{"formula": "Mg2NiN2", "sg": "C2/m", "case": "+1.5% biaxial strain in the (001) plane", "xc": "PBEsol", "average volume per atom [A^3/atom]": 12.0}
{"formula": "Ni7Cu", "sg": "Fm-3m", "case": "on the lattice of Pd7Cu", "xc": "HSE06", "magnetic moment [μB/atom]": 0.73}
{"formula": "CdHgZn2Se4", "sg": "Cm", "case": "-2% uniaxial strain along [100]", "xc": "HSE06", "theoretical minimum direct band gap [eV]": 1.277, "energy relative to the unstrained structure [meV atom⁻¹]": 1.917, "uniaxial normal stress (compression negative) [GPa]": -1.161}
{"formula": "LiRu", "sg": "P-6m2", "xc": "SevenNet-l3i5 (machine-learned potential)", "formation energy from the elements [eV/atom]": 0.12}
{"formula": "Zn2Hg2SeS3", "sg": "P1", "xc": "SevenNet-0 (machine-learned potential)", "GH [GPa]": 14.79, "aggregate Young's modulus Y (VRH) [GPa]": 39.16, "νH": 0.323, "isotropic aggregate VP [km/s]": 3.058, "aggregate shear-wave velocity VS [km/s]": 1.562, "Debye temperature from elastic constants [K]": 180.1}
{"formula": "In3AlAs4", "sg": "R3m", "case": "+2.4% uniaxial strain along [11-20], other dimensions held", "xc": "HSE12s", "theoretical minimum direct band gap [eV]": 0.708, "energy relative to the unstrained structure [meV atom⁻¹]": 5.359, "uniaxial normal stress (compression negative) [GPa]": 2.608}
{"formula": "SnGe5", "sg": "P3m1", "case": "at 1.5 GPa", "xc": "LDA", "theoretical band-gap energy [eV]": 0.00}
{"formula": "BaZrO3", "sg": "I4/mcm", "case": "+3% biaxial strain in the (001) plane", "xc": "r2SCAN-L", "theoretical minimum direct band gap [eV]": 3.136, "experiment": "unstrained BaZrO3 (cubic perovskite, Pm-3m): smallest direct gap 4.86 eV (UV-visible transmittance)"}
{"formula": "MgGaAlSeSTe2", "sg": "P1", "case": "+0.5% biaxial strain in the (010) plane", "xc": "r2SCAN", "strain component in the direction normal to (010) [%]": -0.452}
{"formula": "InGa2Al", "sg": "Pmmm", "xc": "PBEsol", "DOS within ~0.2 eV of EF [states/eV per atom]": 0.405, "Fermi velocity averaged over the Fermi surface [10⁵ m/s]": 10.35, "GH [GPa]": 9.83, "aggregate Young's modulus Y (VRH) [GPa]": 27.84, "direction-averaged Drude plasma frequency [eV]": 9.880, "⟨ρλ⟩ (orientational average) [10⁻¹⁶ Ω m²]": 6.795}
{"formula": "TaNbMo8", "sg": "Cmmm", "case": "+2% biaxial strain in the (001) plane", "xc": "MACE-MPA-0 (machine-learned potential)", "remark": "without LO-TO splitting", "top zone-centre optical mode [cm⁻¹]": 239}
{"formula": "NbSn3S8", "sg": "P-3m1", "xc": "LDA", "average volume per atom [A^3/atom]": 21.3}
{"formula": "TiNi2P2", "sg": "P-3m1", "xc": "HSE06", "theoretical band-gap energy [eV]": 0.00}
{"formula": "MgYSn2", "sg": "P4/mmm", "xc": "MACE-MPA-0 (machine-learned potential)", "bulk modulus K [GPa]": 55}
{"formula": "SbInS3", "sg": "R3c", "xc": "PBEsol", "remark": "doubtful", "average high-frequency dielectric constant": 11.74, "static refractive index n(0) averaged over directions": 3.426}
{"formula": "Ba5SrS2Se4", "sg": "C2/m", "xc": "PBEsol", "average volume per atom [A^3/atom]": 33.1}
{"formula": "CdCo3Al2", "sg": "P4/mmm", "xc": "HISS", "DOS within ~0.2 eV of EF [states/eV per atom]": 0.189}
{"formula": "CsSnGaCl6", "sg": "P312", "xc": "PBEsol", "formation energy from the elements [eV/atom]": -1.33}
{"formula": "WMoRh2", "sg": "P4/mmm", "xc": "LDA", "formation energy from the elements [eV/atom]": -0.21}
{"formula": "ScPtZn", "sg": "Cmcm", "xc": "rMS-RPBEl", "DOS within ~0.2 eV of EF [states/eV per atom]": 0.483}
{"formula": "TaNbCo3Ag", "sg": "R3m", "xc": "SevenNet-l3i5 (machine-learned potential)", "bulk modulus K [GPa]": 154}
{"formula": "InGeS", "sg": "P4/nmm", "xc": "MACE-MPA-0 (machine-learned potential)", "average volume per atom [A^3/atom]": 21.1}
{"formula": "Ag2TiCrS4", "sg": "P2/m", "xc": "SCAN", "remark": "doubtful", "DOS within ~0.2 eV of EF [states/eV per atom]": 0.258, "spin polarisation near the Fermi level [%]": -91.72, "maximum spin magnetic moment on a single atom [μ_B]": 2.791}
{"formula": "V3W5", "sg": "Im-3m", "case": "on the lattice of Nb3W5", "xc": "r2SCAN", "electron-phonon interaction constant lambda": 0.269, "electronic mean free path at room temperature [nm]": 11.42}